orthorhombic In5As3S3 (space group Pmm2, #25)
functional: SOGGA
cell volume per atom: 27.8 Å^3/atom

CdHgZn2S4 (space group P-42m)
functional: SOGGA
remark: without LO-TO splitting
maximum zone-center phonon frequency (no LO-TO splitting): 306 cm⁻¹

cubic NaPN2 (space group Fd-3m, #227)
functional: SCAN
cell volume per atom: 12.3 Å^3/atom
experiment: NaPN2 (I-42d): volume = 10.78 Å³/atom (diffraction)

monoclinic PbRbSbBr4Cl2 (space group C2, #5)
functional: DFT-PBEsol
calculated bandgap energy: 2.74 eV

cubic CoMnTiGe (space group F-43m, #216)
functional: RPA@r2SCAN
enthalpy of formation: -0.41 eV/atom

TaVCu6Zn4 (space group I4/mmm), at 20 GPa
functional: MACE-MPA-0 (machine-learned potential)
cell volume per atom: 11.8 Å^3/atom

orthorhombic Ni2LaCaSi4 (space group Amm2, #38), ε_biax = +3% in the (100) plane
functional: DFT-r2SCAN
lattice parameter a: 3.936 Å
lattice constant b: 4.282 Å
lattice constant c: 17.19 Å
ρ: 4.685 g/cm^3
average nearest-neighbour interatomic distance: 2.533 Å
shortest Si–X distance (X in the first shell): 2.294 Å

tetragonal Sc2CuAgSe4 (space group I-42m, #121), +1.5% [001] uniaxial strain
functional: DFT-r2SCAN
cell volume per atom: 25.8 Å^3/atom

tetragonal Zn2CdSTe2 (space group I-4m2, #119), -3% [001] uniaxial strain
functional: vdW-DF-C09
strain-induced change in total energy: 2.001 meV atom⁻¹
applied uniaxial stress (σ > 0 for tension): -0.790 GPa

HfNbSiN (space group R3m)
functional: DFT-PBEsol
product of resistivity and electron mean free path, averaged over directions: 15.97 10⁻¹⁶ Ω m²
ρλ perpendicular to the c-axis: 14.58 10⁻¹⁶ Ω m²
bulk resistivity × MFP, c direction: 19.71 10⁻¹⁶ Ω m²
polycrystalline Poisson's ratio ν (Hill average): 0.358
longitudinal sound velocity vl (polycrystalline): 5.456 km s⁻¹
polycrystalline shear wave velocity: 2.568 km s⁻¹

hexagonal LuKO2 (space group P63/mmc, #194)
functional: DFT (LDA)
remark: doubtful: it includes the strain energy of another functional's geometry
enthalpy of formation: -3.12 eV/atom

rhombohedral SnNiF6 (space group R-3, #148), -1% [0001] uniaxial strain
functional: r2SCAN-L
largest atomic spin magnetic moment: 1.742 Bohr magnetons
strain-induced change in total energy: -0.706 meV atom⁻¹
applied uniaxial stress (σ > 0 for tension): -0.585 GPa